First-principles data

When Y3Ag4Sn4 in C2/m is calculated with r²SCAN, the mean atomic volume is 23 Å^3/atom.

When triclinic NiCa3Sr in P-1, triclinic is calculated with r²SCAN, the mean atomic volume is 36 Å^3/atom.

When tetragonal Ag2CaGe2 in I4/mmm, tetragonal is calculated with GGA-PBEsol, the mean atomic volume is 20 Å^3/atom. Experimentally, Ag2CaGe2 (I4/mmm) has a volume of 20.49 Å³/atom (diffraction).

We ran r²SCAN on La3Pd7Ge4 in C2/m and found that its mean atomic volume is 19 Å^3/atom.

We ran r²SCAN+rVV10 on triclinic Al2Sn4O12 in P-1, triclinic and found that its mean atomic volume is 14 Å^3/atom.

We ran HSE06 on monoclinic SnBaI4 in P2/c, monoclinic and found that its mean atomic volume is 45 Å^3/atom.

When tetragonal CuKO in I4/mmm, tetragonal is calculated with r²SCAN, the mean atomic volume is 19 Å^3/atom. Experiment gives CuKO (I4/mmm) a volume of 19.82 Å³/atom (diffraction).

When orthorhombic potassium gallium hydride in Pnma, orthorhombic is calculated with r²SCAN, the mean atomic volume is 15 Å^3/atom. Measurements on it find a volume of 15.26 Å³/atom (diffraction).

When Ca5Al2Sb6 in Pbam is calculated with r²SCAN, the mean atomic volume is 29 Å^3/atom.

We ran r²SCAN on Ba2SnS3F2 in Pnma and found that its mean atomic volume is 24 Å^3/atom. In the lab, it shows a volume of 23.65 Å³/atom (diffraction).

We ran r²SCAN+rVV10 on tetragonal CdNa8 in I4/mmm, tetragonal and found that its mean atomic volume is 33 Å^3/atom.

When orthorhombic SnCd3Ba2 in Fmmm, orthorhombic is calculated with r²SCAN, the mean atomic volume is 33 Å^3/atom.